Benchmark for C6H5NO2S3 (P21/c)

Volume. Calculations give 11.88 Å³/atom with r2SCAN+rVV10. In the lab it is 12.37 Å³/atom (150 K, diffraction).